Computed values

When Zr2Cu (I4/mmm) is measured, the formation enthalpy is -33 kJ/mol (by calorimetry). PBEsol gives Zr2Cu in I4/mmm a formation energy per atom of -0.15 eV per atom.
HSE06 gives Pd3Au4 in Immm (remark: doubtful: it includes the strain energy of another functional's geometry) a formation energy per atom of -0.13 eV per atom.
r2SCAN predicts that N5Ti2Zr3 in I4/mmm, No. 139 has a formation energy per atom of -1.88 eV per atom.
r2SCAN+rVV10 predicts that CaGa6Pd4 in P-6m2, No. 187 (remark: doubtful: it includes the strain energy of another functional's geometry) has a formation energy per atom of -0.61 eV per atom.
MACE-MPA-0 (machine-learned potential) gives GaO3Si in P-31m, No. 162 a formation energy per atom of -2.18 eV per atom.
rev-vdW-DF2 gives a free-standing 2D crystal of MoNbS2Se2 in Cm, No. 8 (1 ML) (remark: doubtful: it includes the strain energy of another functional's geometry) a formation energy per atom of -0.84 eV per atom.
HSE06 predicts that AlCrO2Zr6 in Amm2, No. 38 has a formation energy per atom of -1.10 eV per atom.
vdW-DF gives Co3Ni4 in I4/mmm, No. 139 (remark: doubtful: it includes the strain energy of another functional's geometry) a formation energy per atom of 0.02 eV per atom.
vdW-DF-cx predicts that Y2HfRh2 in P4/mbm (remark: doubtful: it includes the strain energy of another functional's geometry) has a formation energy per atom of -0.66 eV per atom.
HSE06 predicts that Fe3Ga3HfIrRh2Ti2 in Cm, No. 8 has a formation energy per atom of -0.57 eV per atom.
r2SCAN+SOC predicts that AlRu3Sc2 in Cmmm, No. 65 (remark: doubtful: it includes the strain energy of another functional's geometry) has a formation energy per atom of -0.61 eV per atom.
LDA gives Ti6Sn2O in Fm-3m (remark: doubtful: it includes the strain energy of another functional's geometry) a formation energy per atom of -0.98 eV per atom.
r2SCAN gives Ag5Cu in Cm a formation energy per atom of 0.06 eV per atom.
MACE-MPA-0 (machine-learned potential) gives Au2HfTi in C2/m, No. 12 a formation energy per atom of -0.39 eV per atom.
r2SCAN predicts that Gd3Pd3Cd2Sn in Amm2 (remark: doubtful: it includes the strain energy of another functional's geometry) has a formation energy per atom of -0.76 eV per atom.
r2SCAN gives Rb2CuAuI6 in I4/mmm a formation energy per atom of -0.93 eV per atom.
r2SCAN gives ZrInSeS in R3m a formation energy per atom of -1.22 eV per atom.
PBEsol gives In2Ga3P3S3 in Pmm2 a formation energy per atom of -0.46 eV per atom.
rVV10 predicts that Ca2I6Mn in P-31m, No. 162 has a formation energy per atom of -1.56 eV per atom.
HSE06 gives C5OZr6 in C2/m, No. 12 a formation energy per atom of -1.37 eV per atom.
AM05 predicts that Al6Ni3Ti in Amm2, No. 38 (remark: doubtful: it includes the strain energy of another functional's geometry) has a formation energy per atom of -0.42 eV per atom.
PBEsol gives Ba4GeTeBr2 in P2/m a formation energy per atom of -1.54 eV per atom.
PBEsol gives BiGaSe3 in P2_1/m, No. 11 a formation energy per atom of -0.38 eV per atom.
rev-vdW-DF2 gives WMoSe3Te in P-3m1 a formation energy per atom of -0.47 eV per atom.
r2SCAN+SOC gives Ga2AlN2As in P3m1 a formation energy per atom of -0.49 eV per atom.
PET-MAD-S 1.6 (machine-learned potential) predicts that Au3GaSn in P2_1/m, No. 11 (remark: doubtful: it relaxed to a cell whose proportions differ from the given one's by over 8%) has a formation energy per atom of -0.10 eV per atom.
PBEsol gives Sc2In2GaN5 in C2/m a formation energy per atom of -0.74 eV per atom.
PBEsol gives AlGe4Pb2SnTi8 in C2/m, No. 12 a formation energy per atom of -0.26 eV per atom.
r2SCAN+SOC predicts that Sc2Al3Ge2 in C2/m (remark: doubtful: it includes the strain energy of another functional's geometry) has a formation energy per atom of -0.53 eV per atom.
AM05 gives Nb3O10V in P1, No. 1 (remark: doubtful: it includes the strain energy of another functional's geometry) a formation energy per atom of -2.69 eV per atom.
HSE06 gives La3SeO3 in R-3 a formation energy per atom of -3.16 eV per atom.
vdW-DF2 predicts that Zn5SeTe4 in I-4m2 (remark: doubtful: it includes the strain energy of another functional's geometry) has a formation energy per atom of -0.51 eV per atom.